First-principles data

formula	symmetry	case	theory	remark	result	expt.
BCuHg2S4	I-4, tetragonal	p-type transport	r2SCAN + spin-orbit coupling	The undoped crystal's own electrons and holes change the coefficient by 10 μV/K or more up to 10¹⁹ per cm³ at 600 K and up to 10²⁰ at 900 K, and the second set's often at heavier doping and lower temperature too. Those values, of which some even have their sign reversed, hang on the gap, and on giving electrons and holes the same relaxation time. r2SCAN usually makes a gap too narrow. HSE06 gives these bands a gap of 1.27 eV	absolute Seebeck coefficient S(T = 300 K) at doping level N = 1e+18 cm⁻³ 561 uV/K; absolute Seebeck coefficient S(T = 300 K) at doping level N = 1e+19 cm⁻³ 367 uV/K; absolute Seebeck coefficient S(T = 300 K) at doping level N = 1e+20 cm⁻³ 197 uV/K; absolute Seebeck coefficient S(T = 300 K) at doping level N = 1e+21 cm⁻³ 107 uV/K	-
MgMnSiO4 (magnesium manganese orthosilicate)	Pnma, orthorhombic	-	r2SCAN+U	-	rms displacement of Si along the a axis at 298 K 0.068 angstrom; Si rms displacement from equilibrium along b, ⟨u_b²⟩^(1/2), at 298 K 0.065 angstrom; rms displacement of Si along c at 298 K 0.056 angstrom; rms displacement of O along the a axis at 298 K 0.082 angstrom; O rms displacement from equilibrium along b, ⟨u_b²⟩^(1/2), at 298 K 0.077 angstrom; rms displacement of O along c at 298 K 0.071 angstrom	-
gallium aluminum oxide GaAlO3	R32, rhombohedral	p-type transport	r2SCAN + spin-orbit coupling	-	absolute Seebeck coefficient S(T = 600 K) at doping level N = 1e+18 cm⁻³ 834 uV/K; absolute Seebeck coefficient S(T = 600 K) at doping level N = 1e+19 cm⁻³ 636 uV/K; absolute Seebeck coefficient S(T = 600 K) at doping level N = 1e+20 cm⁻³ 438 uV/K; absolute Seebeck coefficient S(T = 600 K) at doping level N = 1e+21 cm⁻³ 245 uV/K	-
CaCo2P2	I4/mmm	Ca 2p core level, reference: calcium, in space group 225	r2SCAN	-	electron binding energy with the Fermi level taken as zero 344.89 eV; ΔBE -1.31 eV; initial-state core-level shift -1.92 eV; final-state contribution to the core-level shift 0.61 eV	-
dehydroxylated pyrophyllite (Al2O11Si4)	P-1, triclinic	-	r2SCAN+rVV10	-	single-axis rms displacement u_rms (Al, 0 K) 0.044 angstrom; single-axis rms displacement u_rms (Si, 0 K) 0.041 angstrom; single-axis rms displacement u_rms (O, 0 K) 0.058 angstrom	-
BiCl4GaTe	I-4, tetragonal	-	r2SCAN+rVV10	-	distance to the convex hull 0.0 meV per atom; cohesive energy 3.01 eV atom⁻¹; volumetric mass density 4.25 g/cm^3; energy of formation including the spin-orbit interaction -1.072 eV atom⁻¹	-
magnesium zinc sulfide Mg2ZnS3	Cc, monoclinic	-	r2SCAN	-	maximum thickness-shear electromechanical coupling coefficient k² 3.0 %; maximum e31,f 0.27 C/m²; largest piezoelectric energy harvesting (PEH) figure of merit 1.2 GPa	-
CuMo2O8Sb	C2/c, monoclinic	-	HSE06 + spin-orbit coupling	-	S (undoped, 900 K) -774 uV/K	-
AgNa2O7P2	C2/c, monoclinic	-	r2SCAN	-	rms displacement of P along the a axis at 298 K 0.090 angstrom; P rms displacement from equilibrium along b, ⟨u_b²⟩^(1/2), at 298 K 0.088 angstrom; rms displacement of P along c at 298 K 0.092 angstrom; rms displacement of O along the a axis at 298 K 0.115 angstrom; O rms displacement from equilibrium along b, ⟨u_b²⟩^(1/2), at 298 K 0.121 angstrom; rms displacement of O along c at 298 K 0.123 angstrom	-
zinc chromium telluride ZnCr2Te4	Fd-3m, cubic	-	r2SCAN+rVV10	-	mean on-site interatomic force constant (IFC) for Zn 79 N/m; mean on-site interatomic force constant (IFC) for Cr 146 N/m; mean on-site interatomic force constant (IFC) for Te 120 N/m	-
BiSeBr (bismuth selenide bromide)	Pnma, orthorhombic	-	r2SCAN+rVV10	-	distance to the convex hull 0.0 meV per atom; cohesive energy 2.88 eV atom⁻¹; volumetric mass density 6.84 g/cm^3; energy of formation including the spin-orbit interaction -0.543 eV atom⁻¹	density = 6.94 g/cm³ (298 K, X-ray)
sodium neodymium osmium oxide NaNd2OsO6	P2_1/c, monoclinic	-	r2SCAN	-	rms displacement of Os along the a axis at 298 K 0.059 angstrom; Os rms displacement from equilibrium along b, ⟨u_b²⟩^(1/2), at 298 K 0.057 angstrom; rms displacement of Os along c at 298 K 0.059 angstrom; rms displacement of O along the a axis at 298 K 0.087 angstrom; O rms displacement from equilibrium along b, ⟨u_b²⟩^(1/2), at 298 K 0.082 angstrom; rms displacement of O along c at 298 K 0.089 angstrom	-
Sr2MnSi2O7	P-421m	-	r2SCAN+U and HSE06	-	static relative permittivity 8.8	static permittivity = 8.8 (polycrystal, microwave measurement)
KBO2	R-3c	-	r2SCAN	-	maximum polar-mode LO frequency ωLO 1513 1/cm	-
Cu2GeO3	Cc, monoclinic	-	HSE06 + spin-orbit coupling	-	intrinsic carrier concentration at 900 K 1.7e+16 per cm³	-
lanthanum yttrium scandium sulfide La2YScS6	P2_1/c, monoclinic	temperature: 300 K	r2SCAN	-	lattice heat conductivity 1.7 W/m·K; isotopically pure lattice thermal conductivity 1.7 W/m·K; lattice thermal conductivity of a polycrystal with 100 nm grains 1.3 W/m·K; phonon thermal diffusivity 1.1 mm²/s; volumetric heat capacity at constant volume 1.59 MJ/(m³ K); heat-capacity-weighted mean anharmonic linewidth relative to frequency (%) 2.5	-
tetragonal diruthenium trisilicide	-	-	HSE06 + spin-orbit coupling	-	a-axis electrical conductivity per relaxation time σ/τ of the undoped material at 600 K 0.00081 ×10¹⁸ per Ω m s; a-axis electrical conductivity per relaxation time σ/τ of the undoped material at 900 K 0.025 ×10¹⁸ per Ω m s; relaxation-time-normalized electrical conductivity of the undoped crystal parallel to the c axis at 600 K 0.0017 ×10¹⁸ per Ω m s; relaxation-time-normalized electrical conductivity of the undoped crystal parallel to the c axis at 900 K 0.049 ×10¹⁸ per Ω m s	-
LiTi2(PO4)3 (LTP)	R-3c, rhombohedral	p-type transport	HSE06 + spin-orbit coupling	-	absolute Seebeck coefficient S(T = 600 K) at doping level N = 1e+18 cm⁻³ 687 uV/K; absolute Seebeck coefficient S(T = 600 K) at doping level N = 1e+19 cm⁻³ 489 uV/K; absolute Seebeck coefficient S(T = 600 K) at doping level N = 1e+20 cm⁻³ 293 uV/K; absolute Seebeck coefficient S(T = 600 K) at doping level N = 1e+21 cm⁻³ 114 uV/K	-
ordered CdSe0.2S0.8	R3m, rhombohedral	-	r2SCAN+rVV10 and r2SCAN	-	wavenumber of the most intense Raman band 232 1/cm; area fraction of the most intense Raman line in per cent 37; scattering efficiency of the strongest Raman-active phonon 96 ×10⁻⁹ per cm per sr; total Raman scattering efficiency S 260 ×10⁻⁹ per cm per sr; mean optical dielectric constant 5.70	-
CuGaGeS4	I-4	at 300 K	r2SCAN	-	cubic anharmonic force as a percentage of the harmonic force at classical thermal displacements 18; percentage share of four-phonon interactions in the scattering of heat-conducting phonons 12; tunnelling contribution as a percentage of thermal conductivity 1	-
rocksalt gallium mononitride	-	conduction electrons	HSE06 + spin-orbit coupling	-	absolute Seebeck coefficient S(T = 600 K) at doping level N = 1e+18 cm⁻³ -503 uV/K; absolute Seebeck coefficient S(T = 600 K) at doping level N = 1e+19 cm⁻³ -307 uV/K; absolute Seebeck coefficient S(T = 600 K) at doping level N = 1e+20 cm⁻³ -130 uV/K	-
Ba2BiCa2OP	I4mm, tetragonal	-	r2SCAN+rVV10 and r2SCAN	-	electron–LO-phonon coupling constant αe 0.884; polaron binding energy for electrons 24 meV; polaronic electron mass 0.24 m0; Fröhlich coupling constant α for holes 1.12; hole polaron binding energy 31 meV; hole effective mass including the polaron correction 0.41 m0	-
InNb3(PO4)6	R3	-	r2SCAN	-	maximum thickness-shear electromechanical coupling coefficient k² 0.2 %; maximum e31,f 0.19 C/m²; largest piezoelectric energy harvesting (PEH) figure of merit 0.38 GPa	-
thallium silver telluride TlAgTe	Pnma, orthorhombic	-	r2SCAN and r2SCAN+rVV10	-	maximum polar-mode LO frequency ωLO 135 1/cm	-
sodium palladium hydride Na2PdH2	I4/mmm, tetragonal	conduction electrons	HSE06 + spin-orbit coupling	-	maximum power factor per unit relaxation time (PF/τ) at 300 K 7.5 ×10¹⁰ W/(m K² s); maximum power factor per unit relaxation time (PF/τ) at 600 K 23 ×10¹⁰ W/(m K² s); maximum power factor per unit relaxation time (PF/τ) at 900 K 40 ×10¹⁰ W/(m K² s)	-
MgMoO4 (magnesium molybdate)	Cmcm, orthorhombic	-	r2SCAN	-	volume 13.1 Å^3/atom	MgMoO4 (C2/m): volume = 13.23 Å³/atom (293 K, diffraction)
rubidium palladium oxide RbPd2O3	R-3m, rhombohedral	-	r2SCAN	-	Rb-projected ⟨ωph⟩ 91 1/cm; Pd-projected ⟨ωph⟩ 210 1/cm; O-projected ⟨ωph⟩ 459 1/cm	-
Fe6GeSi	P4/mmm	-	r2SCAN	-	mean on-site interatomic force constant (IFC) for Fe 167 N/m; mean on-site interatomic force constant (IFC) for Ge 151 N/m; mean on-site interatomic force constant (IFC) for Si 126 N/m	-
strontium tin oxide Sr4Sn4O11	P1, triclinic	p-type transport	HSE06 + spin-orbit coupling	-	absolute Seebeck coefficient S(T = 900 K) at doping level N = 1e+18 cm⁻³ 642 uV/K; absolute Seebeck coefficient S(T = 900 K) at doping level N = 1e+19 cm⁻³ 444 uV/K; absolute Seebeck coefficient S(T = 900 K) at doping level N = 1e+20 cm⁻³ 247 uV/K; absolute Seebeck coefficient S(T = 900 K) at doping level N = 1e+21 cm⁻³ 70 uV/K	-
Zn7P10	Fdd2	-	HSE06	-	high-frequency relative permittivity 11.0; refractive index 3.31; birefringence 0.165; normal-incidence reflectance below the band gap 0.287; electronic polarizability volume 56.1 Å³ per formula unit	-
CrB-type zirconium monosilicide	-	-	r2SCAN	-	mean on-site interatomic force constant (IFC) for Zr 198 N/m; mean on-site interatomic force constant (IFC) for Si 181 N/m	-
platinum cobalt oxide delafossite	-	temperature: 300 K	r2SCAN+U	metallic, and in good metals electrons carry most of the heat; the lattice part leaves out scattering by electrons, so may be too high	κe at 300 K (Wiedemann–Franz, r2SCAN) 190 W/m·K; lattice heat conductivity 130 W/m·K; isotopically pure lattice thermal conductivity 130 W/m·K; lattice thermal conductivity of a polycrystal with 100 nm grains 47 W/m·K; phonon thermal diffusivity 47 mm²/s; volumetric heat capacity at constant volume 2.80 MJ/(m³ K); heat-capacity-weighted mean anharmonic linewidth relative to frequency (%) 0.23	-